Sc3InO6 (space group R3) by PBEsol -> optical absorption threshold at 10 per micron 4.435 eV, reflectance (589 nm) 15.30 %, refractive index n (λ = 589 nm) 2.285, Im(ñ) at 589 nm 0.000, refractive index n (λ = 193 nm) 2.242, Im(ñ) at 193 nm 1.378
Cu2 S1 Si1 Te2 (space group I4mm) by PBEsol -> cell volume per atom 20.2 A^3/atom
CsCl-type zinc(II) oxide by r2SCAN -> cell volume per atom 9.3 A^3/atom; vs lab value: ZnO (P63mc): volume 11.80 Å³/atom (diffraction)
Li1 O2 Y1 (space group P4/nmm) by LDA -> cell volume per atom 11.8 A^3/atom; vs lab value: Li1 O2 Y1 (P21/c): volume 12.87 Å³/atom (diffraction)
As4 In2 Mg1 Sn1 (space group C2) by HSE06 -> ΔE relative to the I-42m configuration 4.597 meV per atom
Ba1 Bi2 O6 Sr2 (space group I4/mmm) by CAM-B3LYP+SOC -> calculated E_g 3.42 eV
O3-sodium cobalt oxide (space group R-3m) by GLLB-SC -> m_h* (harmonic average over directions) 3.838 m0
UNi2Ge2 (space group I4/mmm) by HSE06 -> mean density of states in a window of roughly ±0.4 eV centred on E_F 0.359 states/eV per atom, maximum site-projected spin moment 2.307 Bohr magnetons
Ag1 Au1 La4 Ni8 Sb6 (space group I-42m) by r2SCAN -> unit-cell parameter a 6.279 angstrom, lattice parameter c 20.03 angstrom, ρ_calc 8.667 g/cc, avg. NN distance r_NN 2.670 angstrom
VPtSe3Te (space group Cm), +3% biaxial strain in the (100) plane by r2SCAN+D3(BJ) -> calculated E_g 0.00 eV
Cd3 Mg1 S3 Se2 Zn1 (space group P1), P1 order with 45% unlike pairs by r2SCAN+SOC (remark: doubtful: it includes the strain energy of another functional's geometry) -> energy difference ΔE with respect to the Cm arrangement having 37% dissimilar-atom pairs -7.996 meV per atom
orthorhombic cesium lead tribromide (space group Pnma), +2% uniaxial strain along [001] by LAK -> calculated E_g 3.47 eV
Ag2 Br1 F3 Pd1 (space group Amm2), on the lattice of K2PdF3Br by PBEsol -> avg. NN distance r_NN 2.128 angstrom, average Ag-site bond length (6 nearest neighbors) 2.797 angstrom
Cd1 O2 Zn1 (space group P3m1) by PBEsol+D3 -> cell volume per atom 13.8 A^3/atom
Ac2 Hf1 N2 S2 (space group I4/mmm) by HSE06 -> calculated E_g^dir 2.047 eV, median optical transition energy E_med 7.136 eV
C22H12S4 (space group P-1), at 4 GPa by r2SCAN+rVV10 -> cell volume per atom 9.2 A^3/atom; vs lab value: C22H12S4 (P-1) at ambient pressure: volume 10.92 Å³/atom (93 K, diffraction)
Co3AgAl4 (space group P3m1) by PBEsol -> magnetic moment per atom 0.45 μB per atom
cubic potassium hexachlororhenate(IV), +3% uniaxial strain along [001] by PBEsol0 (remark: not the ground state) -> calculated E_g 3.37 eV
MnNiZn6 (space group I4/mmm), at 3 GPa by r2SCAN -> (V − V_0)/V_0 -2.438 %
Gd1 Zn5 (space group P6/mmm) by BEEF-vdW -> magnetic moment per atom 1.17 μB per atom
Ag1 F3 Na2 (space group P-3m1) by PBEsol0 -> calculated E_g 4.36 eV
Au1 Cs1 Mn1 Te2 (space group Cmme), spins parallel by r2SCAN -> cell volume per atom 35.7 A^3/atom
Ba1 Ca1 P2 Se3 Te3 (space group P1) by PET-MAD-S 1.6+D3(BJ) (machine-learned potential) -> bulk modulus B_0 26 GPa
Au1 Ir1 S4 (space group P2/m), +2.25% biaxial strain in the (001) plane, other dimensions held by HSE06 -> calculated E_g 1.24 eV
Co5 Mn1 Zn6 (space group Cmmm) by PET-OMat-S (machine-learned potential) -> bulk modulus B_0 146 GPa
molybdenum(IV) selenide (MoSe2) (space group P-6m2), at 2 GPa by SOGGA11 -> m_h* (harmonic average over directions) 1.100 m0; vs lab value: MoSe2 (P63/mmc): hole mass 0.6 m_e (monolayer, 80 K, micro-ARPES)
fcc platinum by EAM (force field) -> Voigt–Reuss–Hill shear modulus 62.15 GPa, Young's modulus (Voigt–Reuss–Hill average) 173.6 GPa, C11 341.9 GPa, C12 250.1 GPa, C44 76.11 GPa, ν_H 0.397; vs lab value: shear modulus 61 GPa (fcc, commercial purity), Young's modulus 165 GPa (298 K), C11 346.7 GPa (cubic, single crystal), C12 251 GPa (fcc), C44 76.5 GPa (single crystal, 300 K), Poisson's ratio 0.39 (298 K, annealed)
Bi2AsTe (space group R-3m) by TM (remark: doubtful) -> mean density of states in a window of roughly ±0.2 eV centred on E_F 0.542 states/eV per atom, mean carrier speed at the Fermi energy 9.413 10⁵ m/s
Cd1 Cu2 Se2 Si1 Te2 (space group C2) by SevenNet-0 (machine-learned potential) -> Voigt–Reuss–Hill shear modulus 11.77 GPa, Young's modulus (Voigt–Reuss–Hill average) 32.66 GPa, ν_H 0.388, polycrystalline longitudinal elastic wave velocity v_l 3.420 km s⁻¹, transverse wave speed c_T in a polycrystalline solid 1.465 km s⁻¹, Debye temperature derived from elastic moduli 166.9 K
discandium carbide (Sc2C) (space group P-3m1), -0.75% biaxial strain in the (0001) plane by CHGNet 0.3.0 (machine-learned potential) -> strain energy 1.067 meV per atom, average in-plane stress (σ_xx + σ_yy)/2 (tensile > 0) -1.136 GPa
Be6 Hg1 Te7 (space group I-4m2) by MACE-MPA-0 (machine-learned potential) (remark: without LO-TO splitting) -> highest optical phonon frequency at Γ 542 1/cm
I4 K3 Rb1 (space group Cmmm) by DSH -> calculated E_g 6.44 eV